According to r²SCAN, S-site Sb (6-fold site) in Mg6 S8 Zr1 (space group No. 139) (1 in 16) has a substitution energy E$_{sub}$ of 4.67 eV.
At the r²SCAN level, N-site C in As1 N2 P1 V4 (space group No. 187) (1 in 8) shows a substitution energy E$_{sub}$ of 0.67 eV.
At the r2SCAN+D3(BJ) level, a two-dimensional crystal of Cu2 S1 Te1 (space group No. 99) (2 layers) shows a ⟨d$_{NN}$⟩ of 2.359 Å, a thickness excluding van der Waals radii of 8.996 Å and a mean layer spacing of 5.764 Å.
According to HSE06, a (101)-oriented As4 Ca1 Cu8 surface (space group No. 87) (10.7 Å film) (remark: doubtful: it includes the strain energy of another functional's geometry) has a surface energy γ of 0.96 J m-2.
According to r²SCAN, Au1 Ba2 Cu5 Pt4 (space group No. 65) has a polycrystalline shear wave velocity of 1.883 km/s and a Θ$_{D}$ (elastic) of 238.3 K.
At the rev-vdW-DF2 level, neutral Sb on the Y site in Ni4 Sb2 Y1 (space group No. 136) (28-atom cell) shows a density of states N(E) averaged over approximately E$_{F}$ ± 0.4 eV of 0.798 states/eV per atom.
According to r2SCAN+rVV10, a two-dimensional crystal of F1 Mn1 Se1 (space group No. 156) (4 layers) (remark: doubtful) has a work function φ of 5.62 eV.
At the HSE06 level, the (010) surface of Ca2PtAu (space group Amm2) (5.8 Å film) shows a density of states N(E) averaged over approximately E$_{F}$ ± 0.2 eV of 0.304 states/eV per atom.
According to r2SCAN+SOC, a (001)-oriented S4 Sn1 Ti1 surface (space group No. 14) (12.2 Å film) has a surface energy γ of -0.23 J m-2.
At the HSEsol level, the (010) face of barium manganese fluoride (BaMnF$_{4}$) (space group No. 36) (22.6 Å film) (remark: not the ground state) shows a total magnetic moment per atom of 0.83 μ_B/atom.
At the DD-RSH-CAM level, Ga2 Se2 Te1 (space group No. 109) shows a calculated largest gap near E$_{F}$ of 3.056 eV and a calculated HOMO-LUMO gap of 3.056 eV.
At the SCAN+rVV10 level, a sheet of NbSnS2Se2 (space group C2/m) (2 layers) shows a work function φ of 5.63 eV.
At the PBEsol level, Se1 Ti2 (space group No. 12) shows an atomic volume of 17.5 Å³/atom. In experiments on Se1 Ti2 (Pnnm), the volume is 16.46 Å³/atom (diffraction).
According to HSE06, the (001) face of hafnium disulfide (HfS$_{2}$) (space group No. 227) (7.7 Å film) has a calculated minimum direct band gap of 1.639 eV.
At the OFR2 level, Ca2 Cu4 Ge1 Si1 (space group No. 164) shows a density of states N(E) averaged over approximately E$_{F}$ ± 0.4 eV of 0.369 states/eV per atom.
According to SOGGA, Ba1 Pt1 Te1 (space group No. 63) has an atomic volume of 27.6 Å³/atom.